First-principles data

[r²SCAN] Na2AgP (Cmcm), Hg substituting for Na, 1 in 16: a-axis lattice constant = 8.620 Å, unit cell dimension b = 7.102 Å, lattice constant c = 5.602 Å, mean distance between the dopant and its 15 nearest neighbours = 3.309 Å, ΔV_atom/V_atom = -0.084 %
[r²SCAN] TiV₂MoN₄ (#156): a-axis lattice constant = 2.808 Å, lattice constant c = 10.78 Å
[r²SCAN] RbAuTe (#194), arsenic atom occupying a tellurium lattice site, 1 in 8: a-axis lattice constant = 4.671 Å, lattice constant c = 10.60 Å, mean distance between the dopant and its 3 nearest neighbours = 2.485 Å, ΔV_atom/V_atom = -1.480 %
[r²SCAN] Ga5As3Se3 (Pmm2): a-axis lattice constant = 3.951 Å, unit cell dimension b = 11.84 Å, lattice constant c = 5.655 Å
[r²SCAN] YPd₃AuB (#191), lutetium atom occupying an yttrium lattice site (18-fold site), 1 in 6: a-axis lattice constant = 5.449 Å, lattice constant c = 7.592 Å, mean distance between the dopant and its 18 nearest neighbours = 3.102 Å, ΔV_atom/V_atom = -0.244 %
[r²SCAN] Sc₃GaCN (#164): a-axis lattice constant = 3.245 Å, lattice constant c = 19.78 Å
[PBEsol] Rb2TeN2 (C2/c): a-axis lattice constant = 10.41 Å, unit cell dimension b = 6.002 Å, lattice constant c = 10.41 Å
[r²SCAN] In2AlAs3 (P63mc): a-axis lattice constant = 4.203 Å, lattice constant c = 20.80 Å
[r²SCAN] Ti₂Co₃Ni (#166): a-axis lattice constant = 4.675 Å, lattice constant c = 11.37 Å
[r²SCAN] Sc3Cu2Ga9 (C2/m), Hf substituting for Sc (next to 2 Cu and 10 Ga), 1 in 6: a-axis lattice constant = 10.62 Å, unit cell dimension b = 11.67 Å, lattice constant c = 3.983 Å, mean distance between the dopant and its 12 nearest neighbours = 2.959 Å, ΔV_atom/V_atom = -0.297 %
[r²SCAN] CoPdNi₄ (#8): a-axis lattice constant = 10.90 Å, unit cell dimension b = 2.546 Å, lattice constant c = 5.062 Å
[HSE06] RbMg₂Hg₂As₃ (#47): a-axis lattice constant = 4.445 Å, unit cell dimension b = 4.475 Å, lattice constant c = 10.75 Å, density ρ = 5.905 g/cm³, mean NN distance = 2.826 Å, average nearest-neighbor distance around Rb (CN = 20) = 4.110 Å
[r²SCAN] Hf₂AsP (#160): a-axis lattice constant = 3.677 Å, lattice constant c = 19.22 Å
[r²SCAN] Mg₃Zr₄ (#176): a-axis lattice constant = 8.566 Å, lattice constant c = 5.004 Å
[r²SCAN] triclinic silver dimolybdate: a-axis lattice constant = 6.015 Å, unit cell dimension b = 7.333 Å, lattice constant c = 7.688 Å [expt.: a = 6.095, b = 7.501, c = 7.681 Å (single crystal, single-crystal XRD, on the paper's own axes)]
[HSE06] CsCaMnCl6 (C2): a-axis lattice constant = 7.019 Å, unit cell dimension b = 11.35 Å, lattice constant c = 7.724 Å, density ρ = 2.381 g/cm³, mean NN distance = 2.547 Å, angle between the a and c axes of the conventional cell = 92.30 degrees
[PBEsol] Au₅Cu₄, film with its surfaces parallel to the (001) planes, about 7 Å thick: a-axis lattice constant = 8.503 Å, mean NN distance = 2.566 Å, distance between the outermost atomic planes = 5.486 Å
[rVV10] HBiSe₂O₆ (#36): a-axis lattice constant = 5.778 Å, unit cell dimension b = 6.786 Å, lattice constant c = 17.49 Å
[r²SCAN] In₆P₂AsSb₃ (#25): a-axis lattice constant = 4.432 Å, unit cell dimension b = 4.432 Å, lattice constant c = 18.76 Å
[HSE06] Cs₂TlCl₅ (#107): a-axis lattice constant = 7.918 Å, lattice constant c = 9.853 Å, density ρ = 3.481 g/cm³, mean NN distance = 2.802 Å, average nearest-neighbor distance around Cs (CN = 10) = 3.790 Å
[r²SCAN] YV₂Pd₉ (#123), silver atom occupying a palladium lattice site (site 2 of 4), 1 in 18: a-axis lattice constant = 3.951 Å, lattice constant c = 11.94 Å, mean distance between the dopant and its 12 nearest neighbours = 2.801 Å, ΔV_atom/V_atom = 0.822 %
[r²SCAN] rutile titanium dioxide (#136), cobalt atom occupying a titanium lattice site, 1 in 16: a-axis lattice constant = 4.599 Å, lattice constant c = 2.948 Å, mean distance between the dopant and its 6 nearest neighbours = 1.953 Å, ΔV_atom/V_atom = -0.101 %
[r²SCAN] La₃Ni₂O₆ (La326) (#139), sulfur atom occupying an oxygen lattice site (4-fold site), 1 in 18: a-axis lattice constant = 4.031 Å, lattice constant c = 19.49 Å, mean distance between the dopant and its 4 nearest neighbours = 2.620 Å, ΔV_atom/V_atom = 4.797 %
[r²SCAN] Mg5Pd (P4/mmm): a-axis lattice constant = 3.236 Å, lattice constant c = 11.57 Å, density ρ = 3.125 g/cm³, mean NN distance = 2.932 Å, minimum nearest-neighbour distance = 2.731 Å
[r²SCAN] InAl3PAs3 (P3m1), S substituting for P (next to 3 Al and 1 In), 1 in 6: a-axis lattice constant = 4.056 Å, lattice constant c = 26.60 Å, mean distance between the dopant and its 4 nearest neighbours = 2.547 Å, ΔV_atom/V_atom = 0.519 %
[r²SCAN] AuAg3In (R3m): a-axis lattice constant = 3.029 Å, lattice constant c = 35.10 Å
[r²SCAN] HfZrO (#156): a-axis lattice constant = 3.233 Å, lattice constant c = 5.174 Å, density ρ = 10.13 g/cm³, mean NN distance = 2.302 Å, minimum nearest-neighbour distance = 2.283 Å
[r²SCAN] Fe₈Al (#139): a-axis lattice constant = 8.533 Å, lattice constant c = 2.952 Å
[PBEsol] Hf₂Ge (#140), manganese atom occupying a germanium lattice site, 1 in 8: a-axis lattice constant = 6.502 Å, lattice constant c = 5.304 Å, mean distance between the dopant and its 10 nearest neighbours = 2.713 Å, ΔV_atom/V_atom = -0.471 %
[r²SCAN] 6H-ZnS (P63mc), Te substituting for S (site 1 of 3), 1 in 24: a-axis lattice constant = 3.831 Å, lattice constant c = 18.79 Å, mean distance between the dopant and its 4 nearest neighbours = 2.544 Å, ΔV_atom/V_atom = 1.717 %
[r²SCAN] AcOBr (actinium oxybromide) (#129), selenium atom occupying a bromine lattice site, 12.5% Se: a-axis lattice constant = 4.305 Å, lattice constant c = 7.639 Å, mean distance between the dopant and its 18 nearest neighbours = 3.703 Å, ΔV_atom/V_atom = 0.417 %
[r²SCAN] chalcopyrite silver indium sulfide, rhodium atom occupying a silver lattice site, 12.5% Rh: a-axis lattice constant = 5.885 Å, lattice constant c = 11.26 Å, mean distance between the dopant and its 4 nearest neighbours = 2.395 Å, ΔV_atom/V_atom = -0.991 %